DFT results

Within HSE, trigonal Cs4PbSb4Sn3 [P3m1] (-2.4% equibiaxial strain in (10-10)) (remark: without LO-TO splitting) is found to have a top optical phonon of 167 cm⁻¹.
Within GGA-PBEsol, hexagonal N3NbTiZr [P6_322] (remark: without LO-TO splitting) is found to have a top optical phonon of 577 cm⁻¹.
Within r²SCAN, rhombohedral BeHgMg2S4 [R3m] (remark: without LO-TO splitting) is found to have a top optical phonon of 598 cm⁻¹.
rhombohedral Mn3Nb2Si [R-3m] was studied in SevenNet-l3i5 (machine-learned potential) (remark: without LO-TO splitting), where its top optical phonon equals 451 cm⁻¹.
Within r²SCAN, triclinic strontium hafnium selenide [P-1] (lattice fixed to that of BaHfSe3) (remark: without LO-TO splitting) is found to have a top optical phonon of 220 cm⁻¹.
Within GGA-PBEsol, rhombohedral CsInO2 [R-3m] (remark: without LO-TO splitting) is found to have a top optical phonon of 447 cm⁻¹.
orthorhombic C2GePb5 [Pmm2] was studied in HSE (remark: without LO-TO splitting), where its top optical phonon equals 554 cm⁻¹.
Within SevenNet-0 (machine-learned potential), VCrNi8 [P4/m] (-1.2% biaxial strain in the (001) plane) (remark: without LO-TO splitting) is found to have a top optical phonon of 281 cm⁻¹.
Within r²SCAN, tetragonal aluminum nitride [P4_2/mnm] (at p = 12 GPa) (remark: without LO-TO splitting) is found to have a top optical phonon of 882 cm⁻¹. When AlN (F-43m) is measured, the highest zone-centre phonon is 646 cm⁻¹ (film, infrared spectroscopic ellipsometry).
Within MACE-MPA-0 (machine-learned potential), ZnIn2SnO6 [R3] (remark: without LO-TO splitting) is found to have a top optical phonon of 595 cm⁻¹.
rhombohedral Cl6In2NaY [R3] was studied in r²SCAN (remark: without LO-TO splitting), where its top optical phonon equals 275 cm⁻¹.
Within r²SCAN, trigonal InN2Sc [P3m1] (at p = 8 GPa) (remark: without LO-TO splitting) is found to have a top optical phonon of 588 cm⁻¹.
wurtzite aluminium phosphide [P6_3mc] was studied in r²SCAN (remark: without LO-TO splitting), where its top optical phonon equals 438 cm⁻¹.
tetragonal PPt3Y [P4mm] was studied in r²SCAN (remark: without LO-TO splitting), where its top optical phonon equals 448 cm⁻¹.
cubic CoFeGaTi [F-43m] was studied in AM05 (remark: without LO-TO splitting), where its top optical phonon equals 281 cm⁻¹.
Within r²SCAN, Mg3N2 [P63/mmc] (-2.25% biaxial strain in the (0001) plane, other dimensions held) (remark: without LO-TO splitting) is found to have a top optical phonon of 707 cm⁻¹.